Simulation summary

LiBiTi2O6 (P4/mmm, #123) was studied in SevenNet-0+D3(BJ) (machine-learned potential), where its average volume per atom equals 12 Å3/atom.

Within GGA-PBEsol, NbMoCN (P3m1, #156) (uniaxial strain ∥ [1-100]: +1%) is found to have an average volume per atom of 11 Å3/atom.

NaYbSe2 (R-3m) (-2% uniaxial strain along [1-100]) was studied in GGA-PBE, where its lowest Γ-point phonon frequency excluding acoustic modes (imaginary reported as negative) equals 102.2 cm^-1.

CsLuC2O6 (C2/c) (at 20 GPa) was studied in GGA-PBEsol, where its calculated electronic band gap equals 4.5 eV.

Within r²SCAN+rVV10, alpha-tin monoxide (remark: without LO-TO splitting) is found to have a top zone-centre optical mode of 480 cm^-1.

Pb3HfZrTiO9 (P3m1, #156) ((0001) in-plane biaxial strain of +2%) was studied in GGA-PBE, where its electron effective mass m* equals 0.60 m_e.

Within GGA-PBEsol, ordered Rb0.5Li0.5F (C2/c, #15) is found to have a lattice parameter along the a axis of 5.787 Å, a lattice parameter b of 11.11 Å, a lattice constant c of 7.782 Å, a density ρ of 3.484 g/cm3, a nearest-neighbor distance averaged over all atoms of 2.073 Å and a cell angle beta (conventional cell) of 96.37 °. Experiment gives Rb0.5Li0.5F (C2/c) a = 5.83, b = 11.16, c = 7.86 Å (diffraction, on the paper's own axes).

Within GGA-PBE, Ho2Co3GaSn4 (Cmc2_1, #36) is found to have an E_form of -0.4 eV/atom.

CrMo3N2 (C2/m, #12) was studied in GGA-PBE, where its N(E) within ~0.4 eV of EF equals 0.690 states/eV per atom.

orthorhombic La-123 was studied in GGA-PBE (remark: doubtful), where its N(E) within ~0.4 eV of EF equals 0.334 states/eV per atom.

Within HSE06@PBE, Li2NbBiO6 (R-3, #148) ((11-20) in-plane biaxial strain of -3%) is found to have a calculated minimum direct energy gap of 3.477 eV.

VTaO4 (Cmc21) was studied in GGA-PBEsol, where its density ρ equals 7.177 g/cm3, its nearest-neighbor distance averaged over all atoms equals 1.937 Å, its lattice parameter along the a axis equals 3.518 Å, its lattice parameter b equals 15.97 Å, its lattice constant c equals 4.876 Å and its mean distance between the vanadium site and the 7 closest atoms equals 2.122 Å.